DFT results

HfMoFe5Al3 [#12] by r2SCAN meta-GGA => bulk modulus B0 132 GPa
TiO [P-62m] by r2SCAN meta-GGA => atomic volume 10.3 Å3/atom; vs experiment: TiO (Fm-3m): volume 9.89 Å³/atom (diffraction)
CaMnAl2O6 [#14] by r²SCAN+U+rVV10 => formation energy per atom -2.98 eV atom⁻¹
MoMn2Co3B3 [Pmma], double counting: fixed, bands: r2scan, kelvin: 600 by r²SCAN+DMFT at 600 K with a fixed double counting, paramagnetic => paramagnetic DMFT band gap 0.0 eV, equal-time local moment from DMFT 2.64 μB
Sc4Fe7Si [#164] by r2SCAN meta-GGA => rigidity modulus 75 GPa, modulus of elasticity in tension 185 GPa
Ti3Fe3N [Fd-3m] by r2SCAN meta-GGA => magnetic moment per atom 0.62 μB/atom
LiMgCr6GaC3 [#10] by r2SCAN meta-GGA => calculated density 5.07 g/cm^3, decomposition energy (negative if stable) 116 meV/atom, cohesive energy 4.11 eV atom⁻¹, DOS(EF) 0.49 per eV per atom
CoRu3 [#164] by r2SCAN meta-GGA (remark: the magnetic order is undecided) => magnetic moment per atom 0.45 μB/atom
Cu3FeSc3RhO9 [P3m1] by r²SCAN+U => formation energy per atom -2.27 eV atom⁻¹
NaFeSe2 [#1] by r²SCAN+rVV10 => calculated density 4.10 g/cm^3, decomposition energy (negative if stable) 54 meV/atom, cohesive energy 3.58 eV atom⁻¹
LiLu(NO3)4 [#82], (100) facet by r2SCAN meta-GGA => surface energy σ 0.07 J/m2
Th3IrO4H5 [P4/mbm] by r²SCAN+rVV10, under hydrostatic pressure => bulk modulus K under hydrostatic loading 151 GPa
Li2Mn3Si3O10 [#15] by HSE06 hybrid DFT => atomic volume 11.2 Å3/atom
CrAs [P63/mmc], (20-21) surface by r2SCAN meta-GGA => work function Φ 4.82 eV
CoNi2Cu2 [R-3m] by r2SCAN meta-GGA => lowest zone-centre optical mode frequency 79 cm^-1, highest Γ-point phonon frequency without LO–TO splitting 291 cm^-1
Y2IrO5 [Pnma] by r2SCAN meta-GGA => atomic volume 13.5 Å3/atom
LaMn2B6 [#71] by r2SCAN meta-GGA => magnetic moment per atom 0.00 μB/atom
FeB3 [#187] by r2SCAN meta-GGA => bulk modulus B0 236 GPa
CuScO [#147] by r2SCAN meta-GGA => magnetic moment per atom 0.00 μB/atom
HgNi3O4 [#164] by r²SCAN+U => maximum local magnetic moment 1.67 μB, μ0M 0.00 T, E(lowest non-FM order) − E(FM) -69 meV per magnetic atom
CrVF8 [P21/c] by r²SCAN+U+rVV10 => magnetic moment per atom 0.00 μB/atom
CsKAg4Te2Se [#129] by HSE06 hybrid DFT => computed direct gap Eg^dir 1.04 eV, bandgap calculated with spin–orbit coupling (SOC) 0.82 eV
Gd2Mg2O5 [#11] by r2SCAN meta-GGA => calculated density 6.30 g/cm^3, decomposition energy (negative if stable) 64 meV/atom, cohesive energy 6.18 eV atom⁻¹
Au6AlSi [#121] by r2SCAN meta-GGA => atomic volume 18.7 Å3/atom